Calculated properties

* hcp Hf [P63/mmc], +2% biaxial strain in the (0001) plane: PBEsol lattice parameter along the a axis 3.223 Å, unit cell dimension c 4.931 Å, calculated density 13.36 g/cm^3, mean nearest-neighbour distance 3.089 Å, shortest Hf–neighbor distance in the first coordination shell 3.089 Å, first-shell Hf bond distance (max.) 3.223 Å [expt.: unstrained Hf (hcp, P63/mmc): a = 3.19, c = 5.05 Å; unstrained Hf (hexagonal, P63/mmc): density = 13.28 g/cm³ (293 K)]
* fluorite-type barium fluoride: PBEsol lattice parameter along the a axis 6.164 Å, calculated density 4.973 g/cm^3, mean nearest-neighbour distance 2.669 Å, shortest F–neighbor distance in the first coordination shell 2.669 Å, first-shell F bond distance (max.) 2.669 Å [expt.: a = 6.2 Å (298 K), density = 4.89 g/cm³ (printed as specific gravity)]
* diamond-cubic germanium, at 6 GPa: PBEsol lattice parameter along the a axis 5.534 Å, calculated density 5.694 g/cm^3, mean nearest-neighbour distance 2.396 Å, shortest Ge–neighbor distance in the first coordination shell 2.396 Å, first-shell Ge bond distance (max.) 2.396 Å, relative volume change -7.167 % [expt.: Ge (Fd-3m) at ambient pressure: density = 5.33 g/cm³ (300 K, intrinsic); Ge (diamond, Fd-3m) at ambient pressure: a = 5.646 Å (300 K)]
* lithium cyanamide [I4/mmm], +2% uniaxial strain along [001]: PBEsol lattice parameter along the a axis 3.625 Å, unit cell dimension c 8.867 Å, calculated density 1.536 g/cm^3, mean nearest-neighbour distance 1.566 Å, shortest Li–neighbor distance in the first coordination shell 2.061 Å, first-shell Li bond distance (max.) 2.061 Å [expt.: unstrained Li2CN2 (tetragonal, I4/mmm): a = 3.69, c = 8.67 Å, density = 1.51 g/cm³]
* TiMoN2 [P-6m2]: PBEsol lattice parameter along the a axis 2.839 Å, unit cell dimension c 5.524 Å, calculated density 7.399 g/cm^3, mean nearest-neighbour distance 2.135 Å
* L12 SnPt₃ [Pm3̄m], at 6 GPa: PBEsol lattice parameter along the a axis 3.974 Å, calculated density 18.62 g/cm^3, mean nearest-neighbour distance 2.810 Å, shortest Sn–neighbor distance in the first coordination shell 2.810 Å, first-shell Sn bond distance (max.) 2.810 Å, relative volume change -2.406 % [expt.: SnPt3 (ordered Cu3Au type, Pm-3m) at ambient pressure: a = 3.993 Å]
* γ-TiAl [P4/mmm], +1.5% biaxial strain in the (001) plane: PBEsol lattice parameter along the a axis 2.840 Å, unit cell dimension c 3.960 Å, calculated density 3.892 g/cm^3, mean nearest-neighbour distance 2.820 Å, shortest Ti–neighbor distance in the first coordination shell 2.820 Å, first-shell Ti bond distance (max.) 2.840 Å [expt.: TiAl (tetragonal P4/mmm): a = 2.826, c = 4.074 Å (phase in multiphase Dy-doped Ti-Al alloy, XRD Rietveld refinement); unstrained TiAl (γ, tetragonal, P4/mmm): density = 3.84 g/cm³]
* Al₂BAs₃ [I4̄m2], -1% biaxial strain in the (110) plane: PBEsol lattice parameter along the a axis 3.766 Å, unit cell dimension c 16.46 Å, calculated density 4.120 g/cm^3, mean nearest-neighbour distance 2.294 Å, shortest B–neighbor distance in the first coordination shell 2.188 Å, first-shell B bond distance (max.) 2.188 Å
* zinc-blende BP [F-43m], -1.5% biaxial strain in the (111) plane: PBEsol lattice parameter along the a axis 4.483 Å, calculated density 3.082 g/cm^3, mean nearest-neighbour distance 1.936 Å, shortest P–neighbor distance in the first coordination shell 1.936 Å, first-shell P bond distance (max.) 1.956 Å, out-of-plane strain ε⊥ for the (111) orientation 0.335 % [expt.: unstrained BP (F-43m): a = 4.538 Å, density = 2.9 g/cm³]
* β-MoB2 [R-3m]: PBEsol lattice parameter along the a axis 3.000 Å, unit cell dimension c 20.79 Å, calculated density 7.226 g/cm^3, mean nearest-neighbour distance 1.929 Å [expt.: a = 3.008, c = 20.886 Å (powder, 300 K, X-ray diffraction), density = 7.12 g/cm³ (rhomb)]
* B3 zinc oxide: PBEsol lattice parameter along the a axis 4.559 Å, calculated density 5.704 g/cm^3, mean nearest-neighbour distance 1.974 Å, average nearest-neighbor distance around O (CN = 4) 1.974 Å [expt.: a = 4.47 Å (zinc-blende); ZnO (zincite, P63mc): density = 5.675 g/cm³ (at STP)]
* rhombohedral bismuth: PBEsol lattice parameter along the a axis 4.528 Å, unit cell dimension c 11.63 Å, calculated density 10.09 g/cm^3, mean nearest-neighbour distance 3.080 Å, closest interatomic contact involving bismuth 3.080 Å [expt.: a = 4.546, c = 11.862 Å (rhombohedral, 298 K), density = 9.8 g/cm³ (native bismuth)]